MnCoPdNi (space group Pmm2, No. 25), +1.5% biaxial strain in the (100) plane by DFT (PBEsol) => maximum distance from Ni to its first-shell neighbors 2.724 Å, strain along the (100) plane normal -0.879 %
RuAsP (space group Pmn21, No. 31) by DFT (PBEsol) (remark: without LO-TO splitting) => top zone-centre optical mode 456 cm⁻¹
Cu3TeS3Cl (space group R3m, No. 160), -0.8% biaxial strain in the (10-10) plane by DFT (PBE) => cell volume per atom 20 Å³ per atom [measured: unstrained Cu3TeS3Cl (R3m): volume 20.25 Å³/atom (diffraction)]
TiW (space group Cmmm), -1% biaxial strain in the (001) plane by DFT (PBE) => density of electronic states g(E) within roughly 0.2 eV on either side of the Fermi level 1.421 states/eV per atom, mean carrier speed at the Fermi energy 3.997 10⁵ m/s, energy relative to the unstrained structure 3.082 meV/atom, average in-plane stress (σxx + σyy)/2 (tensile > 0) -3.146 GPa
TaWS2Se2 (space group P3m1), -1.5% biaxial strain in the (0001) plane by rVV10 => cell volume per atom 20 Å³ per atom
delta-AuSn, +2% uniaxial strain along [1-100] by DFT (PBE) => density of electronic states g(E) within roughly 0.2 eV on either side of the Fermi level 0.333 states/eV per atom, mean carrier speed at the Fermi energy 11.23 10⁵ m/s, energy relative to the unstrained structure 0.471 meV/atom, uniaxial stress (tension positive) 0.476 GPa
AlBN2 (space group P3m1, No. 156) by DFT (PBE) (remark: without LO-TO splitting) => top zone-centre optical mode 1003 cm⁻¹
VSnSe3S, two-dimensional crystal, -0.8% biaxial strain in its plane by DFT (PBEsol) => net magnetic moment μ 0.1 Bohr magnetons per atom
ordered Sn0.5Ge0.5Te (space group R-3m, No. 166), -0.8% biaxial strain in the (0001) plane by DFT (PBEsol) => cell volume per atom 28 Å³ per atom
HfZrV2S8 (space group P2/m, No. 10) by TPSS => net magnetic moment μ 0.2 Bohr magnetons per atom
Rb2KAlF6 (space group Fm-3m, No. 225) by AM05 (remark: doubtful) => harmonic average of the effective mass of holes over crystal directions 6.514 m0
NbBiBr (space group P3m1, No. 156) by rev-vdW-DF2 => density of electronic states g(E) within roughly 0.2 eV on either side of the Fermi level 0.713 states/eV per atom, mean carrier speed at the Fermi energy 3.609 10⁵ m/s
LiNiAl2 (space group Fm-3m, No. 225) by DFT (PBEsol) => lowest zone-center optical phonon frequency (negative if imaginary) 220.2 cm⁻¹
GaAlBN3 (space group P3m1, No. 156), at 12 GPa by LAK => average electron effective mass 0.41 m0
zircon-type LuVO4 (space group I41/amd, No. 141) by DFT (PBEsol) => lowest zone-center optical phonon frequency (negative if imaginary) 89.89 cm⁻¹, orientationally averaged electronic relative permittivity εr,∞ 4.505, zero-frequency electronic refractive index (directional average) 2.122, birefringence n∥ − n⊥ relative to the optic axis 0.196
Pb2MgS2Se (space group P-3m1, No. 164), +3% biaxial strain in the (0001) plane, other dimensions held by DFT (PBEsol) (remark: without LO-TO splitting) => top zone-centre optical mode 225 cm⁻¹